Simulation summary

Calculations on T-phase BiFeO3 (at 1 GPa) with rev-vdW-DF2 yield an a-axis lattice constant of 3.708 Å, a unit-cell parameter c of 4.711 Å, a density of 8.019 g/cc, an avg. NN distance rNN of 1.993 Å, a minimum first-shell coordination distance d_min of O of 1.855 Å and a longest O bond length in the first coordination shell of 1.962 Å. In the lab, BiFeO3 (R3c) at ambient pressure shows a density of 8.38 g/cm³ (bulk).

Calculations on Sc2O3 (No. 191) (on the lattice of Y2O3) with LAK yield a computed bandgap of 1.77 eV. Experiment gives unstrained Sc2O3 (Ia-3) a band gap of 6.0 eV (approximate).

Calculations on B1 ZrN with PET-MAD-S 1.6 (machine-learned potential) yield a volume per atom of 12.2 Å3/atom. When it is measured, the volume is 11.99 Å³/atom (diffraction).

With GGA-PBEsol, we obtain for Nb2CN (P4/mmm) (-0.5% biaxial strain in the (001) plane) a volume per atom of 10.6 Å3/atom.

Calculations on Ta2O5 (No. 8) (+1.5% shear strain between [010] and [001]) with LAK yield a computed bandgap of 3.72 eV. In experiments on unstrained Ta2O5 (phase not stated), the band gap is 3.9 eV.

With GGA-PBEsol, we obtain for Nb a bulk elastic modulus of 187 GPa. In experiments on Nb (Im-3m), the bulk modulus is 170.2 GPa (298 K, isothermal).

With LDA, we obtain for Mo2WO9 (P-3m1) (at 7.5 GPa) (remark: doubtful: the gap is so narrow that the bands may be crossed or inverted) a computed bandgap of 0.08 eV.

Calculations on InTe (Fm-3m) (+1% biaxial strain in the (001) plane, other dimensions held) with SevenNet-0 (machine-learned potential) (remark: without LO-TO splitting) yield a highest Γ-point phonon frequency of 50 1/cm.